First-principles data

In12IrV3O28 in No. 8 | r²SCAN | atomic volume 12 Å³ per atom
YCuZnAs2 in No. 156 | r²SCAN+rVV10 | atomic volume 19 Å³ per atom
NaMoO2(AsO4) in No. 33 | r²SCAN | atomic volume 12 Å³ per atom
TbBiV2O8 in No. 119 | r²SCANh | atomic volume 14 Å³ per atom
Li2CdGeS4 in No. 31 | r²SCAN+rVV10 | atomic volume 21 Å³ per atom [lab value: volume 21.10 Å³/atom (296 K, diffraction)]
Gd2Mo3O12 in C2/c | r²SCAN+U+rVV10 | atomic volume 14 Å³ per atom [lab value: volume 13.74 Å³/atom (300 K, diffraction)]
Au | GGA-PBEsol | atomic volume 17 Å³ per atom [lab value: volume 16.88 Å³/atom (293 K, diffraction)]
AgCd2GaSe4 in No. 8 | r²SCAN+rVV10 | atomic volume 26 Å³ per atom
As4Se3 in No. 62 | r²SCAN+rVV10 | atomic volume 28 Å³ per atom
CuMg2AlSe4 in No. 31 | r²SCAN | atomic volume 24 Å³ per atom
Mg5Au2 in No. 194 | r²SCAN | atomic volume 20 Å³ per atom
ScSe3 in P21/m | optB86b-vdW | atomic volume 23 Å³ per atom
Sr2ZnAsN in No. 11 | r²SCAN | atomic volume 23 Å³ per atom
Ag2CuSbTe4 in No. 121 | r²SCAN | atomic volume 31 Å³ per atom
MgCoGe2O6 in No. 15 | r²SCAN+U | atomic volume 11 Å³ per atom
Cu4CdZnSn2S8 in No. 111 | r²SCAN+rVV10 | atomic volume 20 Å³ per atom